First-principles data

AsMn2Na2Sb [P4mm] (-0.75% biaxial strain in the (001) plane) was studied in PBEsol, where its largest spin moment on one atom equals 3.416 μB, its energy relative to the unstrained cell equals 0.625 meV/atom and its mean in-plane stress, positive in tension equals -0.579 GPa. NaBiTi2O6 (sodium bismuth titanium oxide) [P4mm] was studied in optB88-vdW (remark: doubtful), where its mean electron mass equals 0.81 electron masses. MgCoVO4 [Pnma] was studied in r²SCAN, where its largest spin moment on one atom equals 2.590 μB. Within r²SCAN, Sr2FeTaO6 (strontium iron tantalum oxide) [P4/mmm] (+0.5% uniaxial strain along [100]) is found to have a net moment of 0.47 μB per atom. Ta2NbN3 (tantalum niobium nitride) [P-6m2] was studied in PET-OMat-S (machine-learned potential), where its volume equals 11.0 Å³ per atom. Pt3PdGe4 [Pm] (+1% uniaxial strain along [010]) was studied in r²SCAN, where its density of states within about 0.2 eV of the Fermi level equals 0.247 states/eV per atom, its energy relative to the unstrained cell equals 0.640 meV/atom and its uniaxial stress, positive in tension equals 1.291 GPa. La2ScYO6 (lanthanum scandium yttrium oxide) [P4/mmm] was studied in PET-OMat-S (machine-learned potential) (remark: without LO-TO splitting), where its top optical phonon equals 737 cm⁻¹. Within rigid-ion Morse (force field), tetragonal CaO3Ti (+1.5% uniaxial strain along [100]) is found to have a volume of 11.4 Å³ per atom. Experimentally, unstrained CaO3Ti (I4/mcm) has a volume of 11.76 Å³/atom (298 K, diffraction). Within MACE-MPA-0 (machine-learned potential), Al2Ga4N3PSb2 [Pm] is found to have a volume of 19.4 Å³ per atom. Within r2SCAN+SOC, AlC2Hf3 MAX phase is found to have a density of states within about 0.4 eV of the Fermi level of 0.227 states/eV per atom. Within r²SCAN, Ni2CuSn [F-43m] (at 3 GPa) is found to have a lattice constant a of 5.898 Å, a density of 9.698 g/cm³, a mean distance to the nearest neighbour of 2.554 Å, a shortest distance from Ni to its first shell of neighbours of 2.554 Å, a longest distance from Ni to its first shell of neighbours of 2.554 Å and a change in volume of -1.728 %. Within PBEsol, rhombohedral Sb [R-3m] (-1% uniaxial strain along [11-20]) (remark: doubtful) is found to have a density of states within about 0.2 eV of the Fermi level of 0.094 states/eV per atom. W3MoO12 (tungsten molybdenum oxide) [P4] (-2% biaxial strain in the (001) plane) was studied in PBEsol, where its energy relative to the unstrained cell equals 6.150 meV/atom and its mean in-plane stress, positive in tension equals -3.502 GPa. Within MACE-MPA-0 (machine-learned potential), SSeSn2 [R-3m] (on the lattice of Pb2SSe) is found to have a bulk modulus of 35 GPa. Within GLLB-SC, ideal β-cristobalite GeO2 [Fd-3m] is found to have a calculated band gap of 5.51 eV. As measured, GeO2 (rutile, P42/mnm) has a band gap of 4.68 eV. Within PBE, Cd5S4Se [R3m] (at 4 GPa) is found to have a change in volume of -6.418 %. Mg2CdHg3O6 (magnesium cadmium mercury oxide) [R3] (+2% biaxial strain in the (0001) plane, other dimensions held) was studied in r2SCAN+rVV10, where its energy relative to the unstrained cell equals 7.003 meV/atom and its mean in-plane stress, positive in tension equals 3.628 GPa. Within PBE, zinc-blende SZn [F-43m] is found to have an energy of formation of -0.82 eV per atom. As measured, SZn (F-43m) has a formation enthalpy of -49.2 kcal/mol (zinc blende, 298 K). A two-dimensional crystal of CrBr3 (chromium bromide) (+1% biaxial strain in its plane) was studied in WC, where its largest spin moment on one atom equals 3.251 μB. CuO2 (copper oxide) [Fd-3m] (+2% biaxial strain in the (001) plane) was studied in PBE, where its density equals 4.424 g/cm³, its mean distance to the nearest neighbour equals 1.913 Å, its shortest distance from Cu to its first shell of neighbours equals 1.913 Å, its longest distance from Cu to its first shell of neighbours equals 1.969 Å and its strain normal to the (001) plane equals -2.744 %. Within LDA, AlB2GaN4 [Amm2] (+1% uniaxial strain along [100]) (remark: doubtful) is found to have a mean electron mass of 0.49 electron masses. InAl3N4 [Pm] was studied in HSE06@PBE, where its calculated smallest direct gap equals 3.328 eV. Within r²SCAN, TiWO4 [I-4m2] (-2.25% biaxial strain in the (001) plane) is found to have a lattice constant a of 3.813 Å, a lattice constant c of 8.696 Å, a density of 7.765 g/cm³, a mean distance to the nearest neighbour of 1.909 Å, a shortest distance from O to its first shell of neighbours of 1.907 Å and a longest distance from O to its first shell of neighbours of 2.125 Å. ZnSnN2 (zinc tin nitride) [P3m1] was studied in B3LYP (remark: doubtful: the k-mesh, or the interpolation on it, may be too coarse), where its calculated smallest direct gap equals 0.343 eV. HfNbZr2O8 (hafnium niobium zirconium oxide) [I-42m] was studied in PBEsol (remark: doubtful), where its density of states within about 0.4 eV of the Fermi level equals 0.337 states/eV per atom. NiCr2O4 (nickel chromium oxide) [Imma] was studied in revPBE, where its density of states within about 0.4 eV of the Fermi level equals 0.800 states/eV per atom, its spin polarisation near the Fermi level equals -2.80 % and its largest spin moment on one atom equals 2.246 μB. As measured, NiCr2O4 (Fddd) has an ordered moment of 1.83 μB (for Ni, 2 K, neutron powder diffraction). Within PET-OMat-S (machine-learned potential), GeSi [Imm2] is found to have a volume of 21.9 Å³ per atom. Within r²SCAN, Ag3AsO4 [P-43n] (on the lattice of Ag3PO4) (remark: without LO-TO splitting) is found to have a top optical phonon of 809 cm⁻¹. Within HSE06@PBE, Li7O6Sb [R3] is found to have a calculated smallest direct gap of 5.561 eV. Within PBE, O3SiZn [Imm2] is found to have a lattice constant a of 2.775 Å, a lattice constant b of 11.02 Å, a lattice constant c of 5.923 Å, a density of 5.186 g/cm³, a mean distance to the nearest neighbour of 1.852 Å and a shortest distance from Zn to its first shell of neighbours of 2.011 Å. As measured, O3SiZn (ilmenite, R-3) has a density of 5.253 g/cm³ (X-ray density, powder X-ray diffraction). CsOs2O6 (cesium osmium oxide) [Fd-3m] (at 3 GPa) was studied in MACE-MPA-0 (machine-learned potential), where its volume equals 14.8 Å³ per atom. Within PET-OMat-S (machine-learned potential), AsClFe2 [P-6m2] is found to have a lowest optical phonon at the zone centre (negative if imaginary) of -83.35 cm⁻¹.